* barium silver tin sulfide (BaAg$_{2}$SnS$_{4}$) in No. 23: r2SCAN meta-GGA (remark: without LO-TO splitting) highest Γ-point phonon frequency 348 1/cm
* TaNb2Mo3 in Cmmm: MACE-MPA-0 (machine-learned potential) (remark: without LO-TO splitting) highest Γ-point phonon frequency 235 1/cm
* ScZrS in P4/nmm: DFT (PBEsol) (remark: without LO-TO splitting) highest Γ-point phonon frequency 371 1/cm
* intermetallic Ti$_{2}$Rh in No. 139, +1% biaxial strain parallel to (100), zero out-of-plane strain: r2SCAN meta-GGA (remark: without LO-TO splitting) highest Γ-point phonon frequency 341 1/cm
* gallium aluminum arsenide (GaAl$_{4}$As$_{5}$) in No. 82: GFN1-xTB (tight binding) (remark: without LO-TO splitting) highest Γ-point phonon frequency 341 1/cm
* MgAs2O6 in C2/m, on the lattice of MgV2O6: r2SCAN meta-GGA (remark: without LO-TO splitting) highest Γ-point phonon frequency 960 1/cm
* intermetallic YRuCu in No. 74, -1% biaxial strain parallel to (001): PET-OMat-S (machine-learned potential) (remark: without LO-TO splitting) highest Γ-point phonon frequency 251 1/cm
* Bi2TeO6 in Ccce, on the lattice of Bi2SeO6: DFT (PBEsol) (remark: without LO-TO splitting) highest Γ-point phonon frequency 767 1/cm
* indium(II) selenide in No. 58: DFT (PBEsol) (remark: doubtful: it relaxed to a cell whose proportions differ from the given one's by over 8%; without LO-TO splitting) highest Γ-point phonon frequency 224 1/cm [measured: InSe (gamma (layered), R3m): highest zone-centre phonon 227 cm⁻¹ (Raman)]
* Zr2Ga in I4/mcm: DFT (PBEsol) (remark: without LO-TO splitting) highest Γ-point phonon frequency 236 1/cm
* zinc-blende gallium(III) antimonide in No. 216, strained +1.2% in shear between [001] and [110]: N12 (remark: without LO-TO splitting) highest Γ-point phonon frequency 219 1/cm [measured: GaSb (F-43m): highest zone-centre phonon 226 cm⁻¹ (by Raman scattering, on a bulk sample)]
* Br1 F2 Rb1 in No. 166, -1.5% biaxial strain parallel to (0001): SevenNet-l3i5 (machine-learned potential) (remark: doubtful: it relaxed to a cell whose proportions differ from the given one's by over 8%; without LO-TO splitting) highest Γ-point phonon frequency 364 1/cm
* S1 Se2 Te1 Zn4 in No. 160: Stillinger-Weber (force field) (remark: without LO-TO splitting) highest Γ-point phonon frequency 424 1/cm
* N4 Nb3 O4 Ta1 in No. 8: r2SCAN meta-GGA (remark: without LO-TO splitting) highest Γ-point phonon frequency 936 1/cm
* potassium hexafluoroiodate(V) in No. 148: SevenNet-0 (machine-learned potential) (remark: doubtful; without LO-TO splitting) highest Γ-point phonon frequency 554 1/cm
* aluminum silicide (Al$_{8}$Si) in No. 139: DFT (PBEsol) (remark: without LO-TO splitting) highest Γ-point phonon frequency 293 1/cm
* sulfuryl dichloride in No. 43, at a pressure of 2 GPa: vdW-DF-cx (remark: without LO-TO splitting) highest Γ-point phonon frequency 1331 1/cm
* As3 Ga5 In1 P3 in No. 156: PET-OMat-S (machine-learned potential) (remark: without LO-TO splitting) highest Γ-point phonon frequency 346 1/cm
* lakargiite (calcium zirconium trioxide): r2SCAN+D3(BJ)-ATM (remark: without LO-TO splitting) highest Γ-point phonon frequency 775 1/cm
* CsMgAgS2 in Cmme, +3% biaxial strain in the (010) plane, other dimensions held: HISS+SOC (remark: without LO-TO splitting) highest Γ-point phonon frequency 374 1/cm
* nickel vanadium fluoride (NiVF$_{6}$) in No. 148: SevenNet-l3i5 (machine-learned potential) (remark: not the ground state; without LO-TO splitting) highest Γ-point phonon frequency 632 1/cm
* Al2GaInN4 in R-3m, at a pressure of 5 GPa: DFT (PBEsol) (remark: without LO-TO splitting) highest Γ-point phonon frequency 737 1/cm
* LaCoNiP2 in I-4m2, +2% biaxial strain in the (001) plane, other dimensions held: r2SCAN meta-GGA (remark: without LO-TO splitting) highest Γ-point phonon frequency 340 1/cm
* MgAg2SiSe4 in I-42m, +3% uniaxial strain along [001], other dimensions held: PET-MAD-S 1.6 (machine-learned potential) (remark: without LO-TO splitting) highest Γ-point phonon frequency 403 1/cm
* dibarium germanate in No. 40: DFT (PBEsol) (remark: without LO-TO splitting) highest Γ-point phonon frequency 718 1/cm
* iridium antimonide (IrSb) in No. 194, under uniaxial strain of +3.6% in the [1-100] direction: DFT (PBEsol) (remark: without LO-TO splitting) highest Γ-point phonon frequency 183 1/cm
* La2InGa3Al4 in Amm2: SevenNet-l3i5 (machine-learned potential) (remark: without LO-TO splitting) highest Γ-point phonon frequency 271 1/cm
* nickel aluminum germanide (Ni$_{4}$AlGe$_{3}$) in No. 229: PET-OMat-S (machine-learned potential) (remark: without LO-TO splitting) highest Γ-point phonon frequency 276 1/cm
* intermetallic MgNb$_{2}$Ni$_{3}$ in No. 123: r2SCAN meta-GGA (remark: without LO-TO splitting) highest Γ-point phonon frequency 293 1/cm
* Ti2N2O in I4/mmm: DFT (PBEsol) (remark: without LO-TO splitting) highest Γ-point phonon frequency 772 1/cm
* HgCu2Bi in Pmmn: r2SCAN meta-GGA (remark: without LO-TO splitting) highest Γ-point phonon frequency 201 1/cm
* intermetallic Mn$_{2}$CoAl in No. 216: r2SCAN meta-GGA (remark: doubtful: the run may have ended in a false, metastable or unconverged electronic or spin state; without LO-TO splitting) highest Γ-point phonon frequency 338 1/cm